1. InLiO in P4/mmm: DFT (PBEsol) crystallographic density D<sub>x</sub> 5.767 g/cm^3, mean NN distance 2.149 Å, lattice parameter along the a axis 2.983 Å, c-axis lattice parameter 4.458 Å, mean distance d<sub>avg</sub> of the 2 nearest atoms from the Li site 2.109 Å
2. CdGaIn<sub>3</sub>O<sub>8</sub>Zn in R3m: PBE0+D3(BJ)-ATM calculated smallest direct gap 3.530 eV
3. CuPt-type GaAs<sub>0.5</sub>Sb<sub>0.5</sub>, -1.5% uniaxial strain along [0001]: MACE-MPA-0 (machine-learned potential) cell volume per atom 26.6 A^3/atom
4. MgZnO2 in P3m1, +3% uniaxial strain along [11-20]: DFT (PBEsol) ε(0) 7.8
5. WC-type CMo, +2.25% shear strain between [1-100] and [11-20]: DFT (r2SCAN) DOS near E<sub>F</sub> (about ±0.2 eV) 0.196 states/eV per atom, ⟨v<sub>F</sub>⟩ 5.819 10⁵ m/s, strain energy E<sub>s</sub> 3.370 meV atom⁻¹, stress in shear 4.646 GPa
6. AlB<sub>3</sub>N<sub>4</sub> in P-4m2, -3% biaxial strain in the (110) plane: SCAN hole conductivity effective mass (directional harmonic mean) 0.774 m0, strain energy E<sub>s</sub> 28.55 meV atom⁻¹, average in-plane stress (σ<sub>xx</sub> + σ<sub>yy</sub>)/2 (tensile > 0) -22.94 GPa
7. ordered In<sub>0.5</sub>Ga<sub>0.5</sub>Sb in P3m1: PET-OMAD-S (machine-learned potential) lowest zone-center optical phonon frequency (negative if imaginary) 33.67 1/cm
8. MgNb2O6 in P21212: DFT (PBEsol) hole conductivity effective mass (directional harmonic mean) 2.604 m0, ΔE relative to the Pbcn configuration 37.88 meV atom⁻¹
9. cubic K3Sb in Fm-3m: DFT (PBEsol) incompressibility 14 GPa
10. EuGe2-type BaSi<sub>2</sub>: rSCAN (remark: doubtful: it includes the strain energy of another functional's geometry) energy per atom referenced to the Pnma structure 27.82 meV atom⁻¹
11. LuNaO<sub>2</sub> in I4<sub>1</sub>/amd, +1.5% biaxial strain in the (001) plane: DFT (PBEsol) calculated bandgap 3.64 eV
12. CdS in P63mc, -0.75% uniaxial strain along [0001]: DFT (PBEsol) avg. transverse strain ε<sub>T</sub> 0.238 %
13. Nb2AlC MAX phase in P63/mmc, +0.8% biaxial strain in the (11-20) plane: DFT (PBEsol) (11-20) out-of-plane strain -0.514 %
14. F<sub>7</sub>FeNa<sub>4</sub> in F-43m: PBE+U maximum spin magnetic moment on a single atom 4.450 Bohr magnetons
15. AlN in F-43m, at 3 GPa: DFT (r2SCAN) ε(0) 7.9 [lab value: AlN (F-43m): static permittivity 8.07 (film, from the ellipsometric dielectric function)]
16. MgO<sub>5</sub>Zr<sub>2</sub> in Cmcm, +1.5% biaxial strain in the (001) plane: PBE+D2 (remark: doubtful) hole conductivity effective mass (directional harmonic mean) 1.088 m0
17. Ir<sub>9</sub>Mo in P-6m2: GFN1-xTB (tight binding) (remark: without LO-TO splitting) ω<sub>max</sub>(Γ) 195 1/cm
18. ordered ZrS<sub>1.5</sub>Se<sub>0.5</sub>, 2D form: DFT (r2SCAN) electron affinity (EA) 5.73 eV
19. GeO<sub>6</sub>SnZr<sub>2</sub> in P4/mmm, at 4 GPa: DFT (PBE) cell volume per atom 14.1 A^3/atom
20. ordered Ge<sub>0.25</sub>Si<sub>0.75</sub> in Cm: DFT (LDA) hole conductivity effective mass (directional harmonic mean) 0.187 m0
21. ordered CdS<sub>0.5</sub>Te<sub>0.5</sub> in P3m1: DFT (LDA) (remark: without LO-TO splitting) ω<sub>max</sub>(Γ) 266 1/cm
22. ordered Ta<sub>0.5</sub>Nb<sub>0.5</sub>P in Pmm2, +0.5% uniaxial strain along [100]: DFT (LDA) DOS near E<sub>F</sub> (about ±0.2 eV) 0.192 states/eV per atom, strain energy E<sub>s</sub> 0.253 meV atom⁻¹, uniaxial stress (tension positive) 1.128 GPa
23. Al<sub>2</sub>InO<sub>6</sub>Sc in P-3m1, at 3 GPa: DFT (PBEsol) hole conductivity effective mass (directional harmonic mean) 1.553 m0
24. WZ AsGa, -1.5% uniaxial strain along [11-20]: PET-MAD-S 1.6 (machine-learned potential) strain energy E<sub>s</sub> 1.750 meV atom⁻¹, uniaxial stress (tension positive) -1.659 GPa
25. Cl<sub>2</sub>KTl in P-3m1: PET-MAD-S 1.6 (machine-learned potential) lowest zone-center optical phonon frequency (negative if imaginary) 43.59 1/cm
26. ordered Hg<sub>0.5</sub>Zn<sub>0.5</sub>S in P3m1, -1.5% uniaxial strain along [11-20]: DFT (PBEsol) cell volume per atom 22.1 A^3/atom
27. N<sub>8</sub>Si<sub>3</sub>Zr<sub>3</sub> in C2: WC (remark: doubtful: it includes the strain energy of another functional's geometry) formation energy per atom -1.23 eV per atom
28. Zr2In3Al3 in P-4m2: PET-OMAD-S (machine-learned potential) formation energy per atom -0.33 eV per atom
29. Ca<sub>2</sub>Cl<sub>6</sub>Pb in P-3m1: SevenNet-0 (machine-learned potential) formation energy per atom -2.04 eV per atom
30. Cl<sub>4</sub>Ti in P2/c, on the lattice of ZrCl4: GLLB-SC (remark: doubtful) effective mass of electrons 6.73 m0
31. GaIn<sub>5</sub>N<sub>6</sub> in P31m: PET-OMat-S (machine-learned potential) G<sub>H</sub> 61.26 GPa, isotropic Young's modulus in the Voigt–Reuss–Hill (VRH) scheme 157.9 GPa, elastic constant C<sub>11</sub> 212.8 GPa, elastic constant C<sub>12</sub> 89.67 GPa, elastic constant C<sub>13</sub> 73.01 GPa, elastic constant C<sub>33</sub> 223.8 GPa
32. NiCuAl2 in P4/mmm, -4.5% biaxial strain in the (110) plane, other dimensions held: PBE+D2 DOS near E<sub>F</sub> (about ±0.2 eV) 0.224 states/eV per atom, ⟨v<sub>F</sub>⟩ 9.204 10⁵ m/s